formula  symmetry  system  expt.  functional  remark  result
Zr₂Ru₃PdSi₃  Amm2  -  -  HSE12s  -  calculated band gap 0.00 eV
LiZrNiIn  F4̄3m  neutral zirconium monovacancy, 32-atom simulation cell, with respect to the elemental phases  -  DFT-r2SCAN  -  ΔEf 1.95 eV
AgLiCdSiS₄  I4̄  -  -  DFT-PBEsol  -  median photon energy hν for optical transitions 5.832 eV
In₆AlP₆As  P1  -  -  DFT (LDA)  -  calculated largest gap near EF 0.452 eV; calculated highest occupied to lowest unoccupied eigenvalue gap 0.452 eV
scheelite-type barium molybdate(VI)  -  titanium-on-molybdenum substitution, substituted fraction x = 1/4  undoped BaMoO4 (scheelite, I41/a): optical gap = 4.3 eV (powder, solid-state synthesis at 900 C, crystallite size 154 nm, UV-Vis absorption)  DFT-HSE06  -  calculated largest gap near EF 3.117 eV; calculated highest occupied to lowest unoccupied eigenvalue gap 2.178 eV; net spin magnetic moment per cell 2 μB; maximum local spin moment 0.785 μB
Ba3SrNb2O9  P-3m1  Pt substituting for Nb, 1 in 4  -  SCAN+rVV10  -  net spin magnetic moment per cell 1 μB; maximum local spin moment 0.410 μB
HfAt₄  P1̄  neutral astatine monovacancy (2-fold site), 30-atom supercell  -  HISS  doubtful  calculated largest gap near EF 1.307 eV
LaBiO₂Te  I4mm  -  -  HSE03  -  calculated min. direct gap 1.651 eV; orientationally averaged effective hole mass (harmonic average) 0.534 m0
GaAlNSb  Cc  (010) surface, 11.2 Å film  -  optB88-vdW  -  IP 4.67 eV
ilmenite nickel titanium trioxide  R3̄  scandium-on-nickel substitution, with 12.5% scandium  -  DFT-r2SCAN  not the ground state  a-axis lattice constant 5.040 Å; c-axis length 13.83 Å; doped-site bond distance d_avg, averaged over the 6 nearest neighbours 2.103 Å; ΔV/V (per-atom volumes) 1.401 %
RuCo2Ni  R3m  (11-20) surface, 7.6 Å film  -  DFT-HSE06  doubtful: it includes the strain energy of another functional's geometry  specific surface energy 1.98 J m-2
Ta4MoSe10  Cm  Bi substituting for Ta (site 3 of 4), 1 in 12  -  rev-vdW-DF2  doubtful: it includes the strain energy of another functional's geometry  substitution energy 3.83 eV
HgMg₂Zn₂SeTe₄  Cm  -  -  DFT-PBEsol  -  calculated band gap 0.29 eV
CdZnSSe  Pmn2₁  (110)-oriented surface, 14.0 Å slab  Cd0.5Zn0.5S0.5Se0.5 (wurtzite, P63mc): band gap = 2.45 eV (film, 300 K, optical transmission)  HISS  -  calculated min. direct gap 2.895 eV
RuRhAl₁₂  Amm2  neutral rhodium self-interstitial, 28-atom supercell  -  vdW-DF-C09  -  N(E) within ~0.4 eV of EF 0.334 states/eV per atom
HfZr₃C₂S₂  P3m1  bromine-on-sulfur substitution (next to 3 Hf and 3 Zr), substituted fraction x = 1/8  -  SevenNet-0 (machine-learned potential)  -  substitution energy 1.67 eV
Zr4Os  P-1  -  -  DFT-PBEsol  -  N(E) within ~0.4 eV of EF 1.060 states/eV per atom; Hill-averaged shear modulus GH 53.92 GPa; Hill-averaged Young's modulus 140.9 GPa; ν_VRH 0.307; aggregate compressional wave velocity VP 4.585 km/s; aggregate shear-wave velocity VS 2.421 km/s
Fe₂CuAl₃  P4/mmm  -  -  DFT-PBEsol  -  average volume per atom 11.9 Å3/atom
BiGaO₃  Pmc2₁  neutral oxygen monovacancy (site 1 of 3), 30-atom supercell  -  DFT-HSE06  -  average outward displacement of the defect's nearest neighbors 0.015 Å; max. displacement of host atoms 0.313 Å
Sc3C  R-3m  (11-20) surface, 8.2 Å film  -  DFT-r2SCAN  -  work function φ 3.12 eV
KAsSe₂  Cc  -  -  DFT-PBEsol  -  a-axis lattice constant 7.745 Å; b lattice parameter 10.60 Å; c-axis length 12.58 Å
A15 V₃Co  -  palladium-on-cobalt substitution, substituted fraction x = 1/8  -  DFT-PBEsol  -  substitution energy 0.32 eV
Ga₃Al₂BAs₆  P1  mercury-on-aluminum substitution (site 1 of 2), substituted fraction x = 1/4  -  DFT-PBEsol  -  substitution energy 1.65 eV
Cd₃Hg₂Se₂S₃  Imm2  -  -  DFT-HSE06  -  density ρ 6.081 g cm⁻³; mean nearest-neighbor separation 2.578 Å; a-axis lattice constant 4.248 Å; b lattice parameter 21.24 Å; c-axis length 6.009 Å; average bond length from Se to its 4 closest atoms 2.655 Å